Simulation summary

Compound, Space group, Case, Functional, Result, experiment
Hf2ZrC3, P-3m1, "P at the C position (P_C) (next to 3 Hf and 3 Zr), 1 in every 12 substituted", DFT (PBE), DOS near E_F (about ±0.4 eV) 0.165 states/eV per atom, -
Ta2Nb3WC6, C2/m, -, PET-OMAD-S (machine-learned potential), enthalpy of formation -0.52 eV atom⁻¹, -
Mg3Sn, -, "thin film exposing the (0001) face, film thickness ~10 Å", DFT (LDA), workfunction 3.80 eV, -
GaSe, -, "sheet, under -1% of biaxial strain in its plane", DFT (PBEsol), cell parameter a 3.702 angstrom; vertical distance between the top and bottom atoms 4.857 angstrom, -
(10-10)-oriented NbW2 surface, P-3m1, slab thickness = 15.6 Å, PET-OMat-S (machine-learned potential), γ_surf 3.27 J/m2, -
indium(III) phosphide, -, -, PET-MAD-S 1.6 (machine-learned potential), volume per atom 25.7 Å³/atom, volume 25.27 Å³/atom (diffraction)
WCoSi4, P4/mmm, "Ni substituting for Co, 1 in 4", DFT (PBEsol), DOS near E_F (about ±0.4 eV) 0.308 states/eV per atom, -
rock-salt ZrC, Fm-3m, "(001) surface, 14.1 Å film", DFT (PBE), mean NN distance 2.307 angstrom; vertical distance between the film's topmost and bottommost nuclei 11.77 angstrom; minimum distance between any two atoms 2.245 angstrom, -
(0001)-oriented alpha-cobalt metal surface, -, slab thickness = 14.1 Å, DFT (PBE), DOS near E_F (about ±0.2 eV) 0.894 states/eV per atom; spin polarization around the Fermi energy -64.96 %; maximum local spin moment 1.751 μ_B, -
GeSb2Se2Te2, R-3m, -, MACE-MPA-0 (machine-learned potential), volume per atom 27.7 Å³/atom, -
(10-11)-oriented carbon surface, R-3, "hydrogen-terminated film, 7.1 Å thick", non-SCC DFTB+LJ (tight binding), calculated energy band gap 6.77 eV, "bulk C (diamond, Fd-3m): band gap 5.5 eV (300 K)"
(110)-oriented cubic scandium mononitride surface, -, slab thickness = 11.1 Å, DFT (PBE), DOS near E_F (about ±0.2 eV) 0.055 states/eV per atom, -